DFT results

F6 Li1 Na1 Ti1 (space group No. 149) / r²SCAN / calculated lowest direct band-gap energy E_dir: 5.407 eV
Ag2 K3 Na1 Te3 (space group No. 38) / HSE06 (remark: doubtful: the cell and its end members may not have kept one structure) / mixing enthalpy with respect to P-62m KNaTe and P-62m KAgTe: -0.168 meV atom⁻¹
AlTaO4 (space group I41md) / PBEsol / lowest q = 0 optical phonon frequency ν_opt (minus sign if imaginary): 96.69 cm⁻¹ / lattice thermal conductivity κ_L along c at 300 K: 9.693 W/m-K; vs measured: AlTaO4 (C2/m): thermal conductivity = 3.9 W/(m K) (polycrystal, 94.5% dense, 298 K, laser flash with DSC heat capacity)
P2 S1 (space group No. 12) / r2SCAN+D3(BJ) / maximum phonon frequency at Γ (simulation cell): 534.9 cm⁻¹
F1 Na2 O3 Sb1 (space group No. 107) / PBEsol+D3 / C13: 51.98 GPa / C33: 113.8 GPa / C44: 20.86 GPa / Voigt-Reuss-Hill Poisson ratio ν_VRH: 0.322 / longitudinal wave velocity of the polycrystalline aggregate: 5.593 km s⁻¹ / transverse wave speed c_T in a polycrystalline solid: 2.863 km s⁻¹
Hf1 S2 Se2 Zr1 (space group No. 10) / HSE06+D3(BJ) / calculated band-gap energy: 0.88 eV
Cl1 Li2 O6 Sc1 (space group No. 148) / r²SCAN / ΔH_f: -1.23 eV/atom
Te3 Ti1 (space group No. 63) / HSE06+D3(BJ) / calculated band-gap energy: 0.00 eV
Au1 La2 Pt1 (space group No. 166) / OFR2 / ΔH_f: -0.99 eV/atom
Ru2Rh (space group P-6m2) / RPA@PBEsol (remark: doubtful: it includes the strain energy of another functional's geometry) / ΔH_f: 0.00 eV/atom
Al2InP3 (space group P6322), -2.4% biaxial strain in the (10-10) plane / PET-OMAD-S (machine-learned potential) / elastic strain energy: 9.412 meV atom⁻¹ / average of the two in-plane principal stresses (tension taken as positive): -3.627 GPa
N2 O2 Pt1 (space group No. 166), pressure: 2 GPa / HSE06+D3 / lowest q = 0 optical phonon frequency ν_opt (minus sign if imaginary): 65.78 cm⁻¹
Cs2AgBiCl6 double perovskite (space group No. 225), -2.4% (001) biaxial strain, out-of-plane dimension fixed / PBEsol / static relative permittivity: 11.9
Ge1 Mo1 Si1 (space group No. 107) / PBEsol / bulk modulus K: 198 GPa
Cu2 O2 Pb1 Se2 Sr1 (space group No. 156) / r²SCAN (remark: doubtful: it includes the strain energy of another functional's geometry) / ΔH_f: -1.11 eV/atom
C6 Hf1 Si3 Ta2 (space group No. 156) / r²SCAN / cell volume per atom: 12.5 Å³/atom
F6 In2 Zr1 (space group No. 12) / PET-MAD-S 1.6 (machine-learned potential) / VRH shear modulus G: 6.88 GPa / E_VRH: 17.58 GPa / Voigt-Reuss-Hill Poisson ratio ν_VRH: 0.278 / longitudinal wave velocity of the polycrystalline aggregate: 2.327 km s⁻¹ / transverse wave speed c_T in a polycrystalline solid: 1.290 km s⁻¹ / Debye temperature (elastic): 159.2 K
ordered GaTe0.5Se0.5 (space group No. 99) / OFR2 / ΔH_f: -0.30 eV/atom
HfGe2 (space group Fddd) / r²SCAN / ΔH_f: -0.43 eV/atom
ordered HgS0.25Se0.75 (space group No. 156) / PBEsol / ΔH_f: -0.20 eV/atom
CuInSiTe4 (space group I-4) / LDA (remark: without LO-TO splitting) / top zone-centre optical mode: 349 cm⁻¹
CsCl-type RhAl, under biaxial strain of -1% in the (110) plane / r²SCAN / cell volume per atom: 13.0 Å³/atom
chalcopyrite MgSiAs2 / r²SCAN / cell volume per atom: 23.4 Å³/atom
Co1 Sc1 Zn1 Zr1 (space group No. 99), applied [001]–[100] shear of +3% / HSE06 / average DOS within approximately ±0.2 eV of the Fermi level: 0.446 states/eV per atom / spin polarization near the Fermi level: -9.12 % / highest spin moment of any atom: 1.789 μ_B / elastic strain energy: 4.008 meV atom⁻¹ / tangential stress: 2.376 GPa